[DFT-LDA] orthorhombic IrF4 (iridium(IV) fluoride) (#43), (100)-plane biaxial strain: +1%: net magnetic moment = 0.20 μB/atom
[DFT-LDA] orthorhombic Hf2Zr2CrN5 (hafnium zirconium chromium nitride) (#71), FM: net magnetic moment = 0.24 μB/atom
[r²SCAN] tetragonal Ni4Si (nickel silicide) (#129), with the lattice vectors of Pt4Si: net magnetic moment = 0.32 μB/atom
[EV93] monoclinic MnBr2 (manganous bromide) (#12): net magnetic moment = 0.00 μB/atom
[r²SCAN] tetragonal Co4Mn2SiGe (#123): net magnetic moment = 1.25 μB/atom
[HSE] trigonal Mg2NiO3 (magnesium nickel oxide) (#164): net magnetic moment = 0.33 μB/atom
[GGA-PBEsol] tetragonal Fe-Ni-Zn compound FeNi4Zn3 (#123), (001)-plane biaxial strain: +2%: net magnetic moment = 0.43 μB/atom
[DFT-LDA] cubic VTe2 (vanadium(IV) telluride) (#205): net magnetic moment = 0.92 μB/atom
[WC] Co2PtNi3 (P3m1), -1.2% biaxial strain in the (0001) plane: net magnetic moment = 0.94 μB/atom
[r2SCAN+rVV10] hexagonal Laves phase Mn2Co3Ge (P63/mmc), -1.5% biaxial strain in the (11-20) plane: net magnetic moment = 2.12 μB/atom
[HSE] Sr2RuAlO6 (Fm-3m) (remark: not the ground state): net magnetic moment = 0.30 μB/atom
[rVV10+SOC] rhombohedral Fe3S4 (triiron tetrasulfide) (#166), with the lattice vectors of Bi3S4: net magnetic moment = 0.86 μB/atom; vs expt.: Fe3S4 (Fd-3m): net moment = 0.534 μB/atom (at 5 K, from the saturation magnetisation, on a powder of microcrystals)
[LDA (VWN)] cubic Co-Ga compound Co3Ga (#225): net magnetic moment = 0.98 μB/atom
[LDA (VWN)] tetragonal Fe-Co-Ga compound FeCo5Ga2 (#139): net magnetic moment = 1.09 μB/atom
[optB88-vdW] hexagonal MnB2 (manganese diboride) (#191): net magnetic moment = 0.00 μB/atom; vs expt.: saturation moment per atom = 0.0833 μB (AlB2 type, bulk magnetic measurements)
[r²SCAN] tetragonal K3MnCl5 (potassium manganese chloride) (#140), FM: net magnetic moment = 0.56 μB/atom